Simulation summary

When InSn3 [I4/mmm, No. 139] is calculated with r2SCAN, the ΔEf is 0.2 eV atom⁻¹.

We ran r²SCAN+rVV10 on Pd3Ge [I4/mcm, No. 140] and found that its ratio of the two largest principal plasma energies (smaller/larger) is 1, its solar absorptance of a flat surface is 38 %, its daylight transmittance at a film thickness of 10 nm is 17 %, its localised surface plasmon Q factor (−ε1/ε2) for 633 nm light is 0.11, its reflectivity R(λ = 633 nm) is 62 % and its difference in %R between polarizations (λ = 633 nm) is 1 points.

When the (101) surface of Zr2Zn [I4/mmm] is calculated with r²SCAN+rVV10, the surface energy γ is 2.0 J/m^2.

When CaCdZn2O4 [I-42m] is calculated with Boltzmann equation in r²SCAN, the proportion of the phonon thermal conductivity due to interband tunnelling at 300 K in r2SCAN is 2.05 %, the r2SCAN Boltzmann-transport lattice thermal conductivity anisotropy (highest/lowest direction) at 300 K is 1.58, the lattice thermal conductivity along the least conductive direction at 300 K (BTE, r2SCAN) is 7.14 W/(m K), the r2SCAN average phonon linewidth-to-frequency ratio at 300 K is 1.3 % and the directionally averaged lattice thermal conductivity κL at 300 K from the r2SCAN phonon BTE is 9.93 W/(m K).

When Hf3ZrO8 [P1, No. 1] is calculated with HSE06, the computed direct gap Eg^dir is 6.05 eV and the computed band gap in the presence of spin-orbit coupling is 5.76 eV.

When the (001) face of SnTaO3 [C2, No. 5] is calculated with r2SCAN, the work function is 3.7 eV.

When Mg5CdS6 [P31m, No. 157] is calculated with r2SCAN, the volume per atom is 23 Å^3/atom.

When Mg2GaSbN4 [Pc] (temperature: 300) is calculated with HSE06, the HSE06 BTE lattice thermal conductivity κL in the best-conducting direction at 300 K is 55.61 W/(m K), the mean phonon thermal conductivity κph at 300 K for isotopically pure material (Boltzmann transport, HSE06) is 53.59 W/(m K), the HSE06-BTE ratio of four-phonon to total scattering for heat-conducting modes at T = 300 K is 2.2 %, the phonon mean free path at 50% cumulative lattice thermal conductivity at 300 K (BTE, HSE06) is 350.1 nm, the HSE06 lattice thermal conductivity in the a direction at 300 K from the phonon BTE is 49.07 W/(m K) and the bb component of the lattice thermal conductivity tensor at 300 K (BTE with HSE06 force constants) is 51.15 W/(m K).

When the (112) face of ThIr2Si2 [P4/nmm, No. 129] is calculated with r2SCAN, the work function is 4.1 eV.

We ran r²SCAN+U on CaV2O6 [C2/m, No. 12] and found that its magnetic moment per atom is 0.0 μ_B/atom.

When Bi5O7(NO3) [P21/c, No. 14] is calculated with r2SCAN, the computed band gap is 3.1 eV.

We ran r2SCAN on La6FeSn2 [Fm-3m] and found that its shear modulus μ is 22 GPa and its E is 55 GPa.

We ran r²SCAN+U on Li6Fe2O7 [P21212, No. 18] and found that its density ρ is 2.82 g/cc and its energy above the lowest-energy combination of other phases is 110 meV/atom.

As measured, SnO2 (P42/mnm) has a density of 6.9 g/cm³ (tetragonal) and a cohesive energy of 4.76 eV per atom (heats of formation). We ran r2SCAN on rutile SnO2 and found that its density ρ is 6.90 g/cc, its energy above the lowest-energy combination of other phases is -514 meV/atom and its cohesive energy (E_coh) is 4.85 eV atom⁻¹.

When MgMnGe [P4/nmm, No. 129] is calculated with r²SCAN+DMFT at 600 K with a fixed double counting, paramagnetic, from the conductivity under 0.5 eV, the plasma energy ħω_p from σ1(ω) below 0.5 eV in dynamical mean-field theory is 2.73 eV.

When Ni2CoSe4 [Cm, No. 8] is calculated with r²SCAN+rVV10, the magnetic moment per atom is 0.0 μ_B/atom.

We ran HSE06 on SrSCl [Immm, No. 71] and found that its computed band gap is 3.1 eV.

We ran perturbation theory (r²SCAN) on W2SbAs3O12 [Pm] (temperature: 900, bands: hse06, carriers: electrons, doping: 19) and found that its AMSET input high-frequency relative permittivity is 4.7.

We ran r²SCAN+rVV10 on the (11-23) face of CdGa4As4Se [R3m, No. 160] (remark: may be polar) and found that its surface energy γ is 0.9 J/m^2.

We ran r2SCAN on the (40-1) surface of Pd8Ge2Si [C2/m] and found that its work function is 4.6 eV.

When LiCr(CO3)2 [R-3] (temperature: 300, grain: 20, mass of: Li, mass: 9.4) is calculated with Boltzmann equation in r²SCAN+U, with Li's mass set to 9.4, the average phonon linewidth-to-frequency ratio at 300 K from the r2SCAN+U Boltzmann transport equation with the mass of one element modified is 2.30 %, the off-diagonal fraction of the phonon thermal conductivity at 300 K in an r2SCAN+U BTE calculation with the mass of one atomic species changed is 3.32 %, the 4ph share of the total scattering rate of heat-carrying phonons at 300 K (r2SCAN+U phonon BTE, mass substitution on one element) is 15.4 % and the κ-weighted median phonon MFP at 300 K with mass substitution on one element (Boltzmann transport, r2SCAN with Hubbard U) is 22.5 nm.

When the (103) face of V4MoMn [P4/mmm, No. 123] is calculated with r2SCAN, the work function is 4.6 eV.

We ran strained cells' levels (r²SCAN, without spin-orbit coupling) on SiTeS [Pbcm, No. 57] (temperature: 600, bands: hse06, carriers: electrons, doping: 19) and found that its conduction-band deformation potential is 1.8 eV.

We ran r²SCAN+rVV10 on Ca6Zn2In [P-62m, No. 189] and found that its spectral bandwidth of optical hyperbolicity is 0.00 eV, its metric chroma (C*) is 4, its L* is 83, its colour coordinate a* is -2, its CIE b* is 3 and its smallest principal value of ħω_p is 1.68 eV.

When LaPdSiH [P-6m2, No. 187] is calculated with r2SCAN, the bulk modulus B0 is 107 GPa.

We ran TASK on Ruddlesden-Popper Ba2SnO4 [I4/mmm] and found that its computed TASK lowest direct band gap minus fundamental band gap is 0.36 eV.

When Bi17W3O33 [P1, No. 1] is calculated with r²SCAN+U with the gap of HSE06, with independent particles, the imaginary part of the film's refractive index at 365 nm is 0.32 and the n (film, λ = 365 nm) is 3.05.

When HfZr3N4 [R-3m, No. 166] is calculated with PBEsol, the electrical resistivity of a square nanowire 8 nm wide at 300 K is 20.5 μΩ·cm.

Measurements on MgCr2O4 (Fd-3m) find a volume of 10.33 Å³/atom (diffraction). When MgCr2O4 [Fd-3m] is calculated with r2SCAN, the volume per atom is 10 Å^3/atom.

We ran r2SCAN on TcCuAl2 [Fm-3m, No. 225] and found that its ΔEf is -0.3 eV atom⁻¹.

We ran r²SCAN+DMFT at 600 K with a fixed double counting, paramagnetic, with an assumed rate for phonons on MnFe2B4 [Immm] and found that its DMFT resistivity at 600 K is 119 μΩ·cm and its paramagnetic DMFT Seebeck coefficient at 600 K is 1 μV K⁻¹.

Experiment gives InBO3 (R-3c) a band gap of 5.4 eV (powder). We ran an optimally tuned hybrid with spin-orbit coupling on calcite-type InBO3 [R-3c, No. 167] and found that its computed band gap is 5.9 eV.